Computed values

Within r²SCAN, tetragonal LaTa2Ge2 (#139) is found to have a heat of formation of -0.60 eV/atom.
BaPtP6 (C2/m) was studied in r²SCAN, where its heat of formation equals -0.56 eV/atom.
tetragonal PtAu4Zn4 (#139) was studied in GGA-PBEsol, where its heat of formation equals -0.23 eV/atom.
TiSn3S7Se (R3m) was studied in WC (remark: doubtful: it includes the strain energy of another functional's geometry), where its heat of formation equals -0.70 eV/atom.
Within DFT-LDA, tetragonal Hf2Al (#139) (remark: doubtful: it includes the strain energy of another functional's geometry) is found to have a heat of formation of -0.23 eV/atom.
When ZrNi5 (F-43m) is measured, the formation enthalpy is -210 kJ/mol, or -0.362 eV per atom. monoclinic ZrNi5 (#12) was studied in GGA-PBEsol, where its heat of formation equals -0.26 eV/atom.
tetragonal Ca2SnO4 (#139) was studied in r²SCAN, where its heat of formation equals -2.62 eV/atom.
orthorhombic Rb3TlNa2Li2Te4 (#42) was studied in PBEsol+D3(BJ) (remark: doubtful: it includes the strain energy of another functional's geometry), where its heat of formation equals -0.96 eV/atom.
trigonal Sn6Se5Te (#164) was studied in MS2, where its heat of formation equals -0.39 eV/atom.
Within MS-B86bl, rhombohedral BAl6P6Sb (#160) (remark: doubtful: it includes the strain energy of another functional's geometry) is found to have a heat of formation of -0.39 eV/atom.
Within DFT-LDA, Mo2Zr2S5Te3 (P3m1) (remark: doubtful: it includes the strain energy of another functional's geometry) is found to have a heat of formation of -0.93 eV/atom.
Lu2TeS (P63/mmc) was studied in SCAN+rVV10, where its heat of formation equals -1.71 eV/atom.
Within SevenNet-l3i5 (machine-learned potential), rhombohedral Ba2PbRu3O9 (#166) is found to have a heat of formation of -1.48 eV/atom.
Within vdW-DF2, tetragonal Sr2InBi5 (#139) is found to have a heat of formation of -0.43 eV/atom.
Within WC, tetragonal Mg2PdAl (#123) (remark: doubtful: it includes the strain energy of another functional's geometry) is found to have a heat of formation of -0.38 eV/atom.
orthorhombic ordered K0.5Na0.5TaO3 (#38) was studied in WC (remark: doubtful: it includes the strain energy of another functional's geometry), where its heat of formation equals -2.70 eV/atom.
Within r²SCAN, orthorhombic Ba2LaAu (#59) is found to have a heat of formation of -0.30 eV/atom.
monoclinic SbGaS2Se (#8) was studied in MS2 (remark: doubtful: it includes the strain energy of another functional's geometry), where its heat of formation equals -0.37 eV/atom.
tetragonal IrRu8 (#139) was studied in GGA-PBEsol, where its heat of formation equals 0.07 eV/atom.
Within MACE-MPA-0 (machine-learned potential), monoclinic MgSiS3 (#15) is found to have a heat of formation of -0.90 eV/atom.
tetragonal Cs2TeAt6 (#139) was studied in r2SCAN+rVV10 (remark: doubtful: it includes the strain energy of another functional's geometry), where its heat of formation equals -1.05 eV/atom.
hexagonal Hf4GaGeB2 (#187) was studied in DFT-LDA, where its heat of formation equals -0.53 eV/atom.
orthorhombic ordered Ti0.25Zr0.75Rh (#47) was studied in PET-OMat-S (machine-learned potential), where its heat of formation equals -0.74 eV/atom.
FeRh4ZnPb2 (P4/mmm) was studied in HSE (remark: doubtful: it includes the strain energy of another functional's geometry), where its heat of formation equals -0.33 eV/atom.
trigonal SrCu2SnSb2 (#164) was studied in r2SCAN+SOC, where its heat of formation equals -0.30 eV/atom.
CrMnAs (P4/nmm) was studied in revTPSS (remark: doubtful), where its heat of formation equals -0.15 eV/atom.
Within PET-OMat-S+D3(BJ) (machine-learned potential), trigonal ordered Ga0.625Al0.375Te0.125Se0.875 (#156) is found to have a heat of formation of -0.55 eV/atom.
hexagonal NbPtGa (#189) was studied in optPBE-vdW (remark: doubtful: it includes the strain energy of another functional's geometry), where its heat of formation equals -0.47 eV/atom.
monoclinic Ba5BiPO2 (#8) was studied in GGA-PBEsol, where its heat of formation equals -1.63 eV/atom.
Within r²SCAN, SrPtTl6 (P4/mmm) is found to have a heat of formation of -0.15 eV/atom.
tetragonal Fe5Ga2Si (#139) was studied in r²SCAN (remark: doubtful: it includes the strain energy of another functional's geometry), where its heat of formation equals 0.05 eV/atom.
Within GGA-PBEsol, trigonal Pb5MgSe3Te3 (#156) is found to have a heat of formation of -0.53 eV/atom.